Li4Mn3NiO8 (R-3m); PBEsol (remark: not the ground state); E_form: -1.8 eV per atom
tetragonal Cd2 Se1 Te1 (P4̄m2, #115), -2.4% equibiaxial strain in (110); PET-OMat-S (machine-learned potential); ΔE vs. the undeformed cell: 5.027 meV per atom; mean in-plane stress σ_∥ (positive = tensile): -1.017 GPa
MgTi₂O₄ spinel (Fd3̄m, #227); GFN1-xTB (tight binding); cell volume per atom: 9 Å³ per atom
tetragonal Al1 Ga1 P2 (P4̄m2, #115); MACE-MPA-0 (machine-learned potential); arithmetic mean of the Voigt and Reuss shear moduli: 42.91 GPa; VRH Young's modulus: 110.7 GPa; stiffness matrix element C11: 155.3 GPa; stiffness matrix element C12: 38.77 GPa; stiffness matrix element C13: 68.80 GPa; stiffness matrix element C33: 124.1 GPa
CdInAlO4 (Imma), +3% biaxial strain in the (001) plane; PBE; electron effective mass m*: 0.21 m0
orthorhombic germanium(IV) oxide (GeO₂) (Pccn, #56), +3% equibiaxial strain in (001); PBEsol; cell volume per atom: 17 Å³ per atom; vs expt.: unstrained GeO2 (P42/mnm): volume = 9.20 Å³/atom (diffraction)
In3Al (P-6m2); SCAN (remark: doubtful: it includes the strain energy of another functional's geometry); E_form: 0.1 eV per atom
monoclinic O4 Si1 Sn1 (P2₁, #4); r2SCAN; E_form: -2.3 eV per atom
tetragonal Ba2 O6 Sb1 Ta1 (P4/mmm, #123); PBE; mass density: 7.224 g/cc; mean NN distance: 2.245 Å; lattice parameter a: 4.235 Å; lattice parameter c: 8.628 Å; mean bond length between the Sb site and its 6 nearest neighbours: 2.198 Å
tetragonal Ba1 O6 Ru2 Sr1 (P4/mmm, #123); MACE-MPA-0 (machine-learned potential); arithmetic mean of the Voigt and Reuss shear moduli: 58.92 GPa; VRH Young's modulus: 157.9 GPa; stiffness matrix element C11: 225.9 GPa; stiffness matrix element C12: 135.0 GPa; stiffness matrix element C13: 131.9 GPa; stiffness matrix element C33: 232.3 GPa
rhombohedral Cu3 Ni1 (R3̄m, #166), +0.5% equibiaxial strain in (0001); PBE (remark: doubtful); mean in-plane stress σ_∥ (positive = tensile): 1.522 GPa
Mo9PtTiCu (P4mm); MACE-MPA-0 (machine-learned potential) (remark: without LO-TO splitting); ω_max(Γ): 201 1/cm
orthorhombic Ba2 O6 Pb1 Ti1 (Amm2, #38), +0.75% equibiaxial strain in (001); r2SCAN; cell volume per atom: 15 Å³ per atom
orthorhombic Mo2 Nb1 W3 (Amm2, #38), under uniaxial strain of +2.25% in the [010] direction; PBEsol; ΔE vs. the undeformed cell: 8.077 meV per atom; σ (uniaxial, tension positive): 7.371 GPa
tetragonal manganese(IV) oxide (MnO₂) (P4₂nm, #102); MACE-MPA-0 (machine-learned potential); cell volume per atom: 10 Å³ per atom; vs expt.: MnO2 (P42/mnm): volume = 9.30 Å³/atom (diffraction)
cubic lanthanum aluminium oxide (Pm3̄m, #221); CHGNet 0.3.0 (machine-learned potential); cell volume per atom: 11 Å³ per atom; vs expt.: volume = 11.11 Å³/atom (diffraction)
monoclinic Mo2 S1 Se3 (P2/m, #10), sheared by +1.5% between the [010] and [001] axes; MACE-MPA-0+D3(BJ) (machine-learned potential); ΔE vs. the undeformed cell: 0.158 meV per atom; shear stress σ_s: 0.170 GPa
rhombohedral Mg3 O4 Zn1 (R3̄m, #166), under uniaxial strain of +1% in the [112̄0] direction; revPBE+D3(BJ); ΔE vs. the undeformed cell: 0.819 meV per atom; σ (uniaxial, tension positive): 2.753 GPa
orthorhombic Cu3 Eu2 Si5 (Ibam, #72); PBE+U; total magnetic moment per atom: 1.4 μ_B/atom
Bi1 Sb1 Se3, two-dimensional structure; PBE; VBM depth below vacuum: 5.5 eV
Co2PAsSe6 (Cm); MACE-MPA-0 (machine-learned potential) (remark: doubtful: it includes the strain energy of another functional's geometry); E_form: -0.2 eV per atom
cubic perovskite strontium hafnium oxide; PBE; cell volume per atom: 14 Å³ per atom
YAuO2 (P63/mmc), +1.5% biaxial strain in the (0001) plane; PBE; computed bandgap energy: 2.8 eV
tungsten(IV) selenide (WSe₂), two-dimensional structure, lattice parameters set to WS₂ values; PBE; computed bandgap energy: 1.5 eV
monoclinic Ge1 Ni3 Ru1 Si3 (Pm, #6); PET-OMat-S (machine-learned potential); cell volume per atom: 13 Å³ per atom
beta-carborundum, +1% equibiaxial strain in (001); non-SCC DFTB (tight binding); ΔE vs. the undeformed cell: 2.813 meV per atom; mean in-plane stress σ_∥ (positive = tensile): 4.178 GPa
Zr4PtZn (C2/m), -1% biaxial strain in the (001) plane; PBEsol; cell volume per atom: 19 Å³ per atom
tetragonal Fe3 Mn1 Ni12 (P4/mmm, #123), +1.6% equibiaxial strain in (001); PBEsol; lattice strain perpendicular to the (001) planes: -1.803 %
trigonal Cd1 S2 Zn1 (P3m1, #156), -3.6% [11̄00] uniaxial strain, lateral dimensions fixed; PBEsol; ΔE vs. the undeformed cell: 9.275 meV per atom; σ (uniaxial, tension positive): -3.614 GPa
HfZrPtAl (F-43m); PET-OMat-S (machine-learned potential); E_form: -0.4 eV per atom
tetragonal Mg1 Na1 Sb1 (P4/nmm, #129), under biaxial strain of -3.6% in the (001) plane, other dimensions fixed; SevenNet-l3i5 (machine-learned potential); ΔE vs. the undeformed cell: 14.69 meV per atom; mean in-plane stress σ_∥ (positive = tensile): -2.565 GPa
orthorhombic Cd1 F4 Zn1 (Cmmm, #65), under uniaxial strain of -2% in the [100] direction; GW (G0W0 from PBE); computed minimum direct energy gap: 6.134 eV